How well do first-principles methods describe A-type Tm2SiO5?

Volume. Calculations give 12.06 Å³/atom with r²SCAN and 12.62 Å³/atom with B3LYP. In the lab it is 12.20 Å³/atom (diffraction).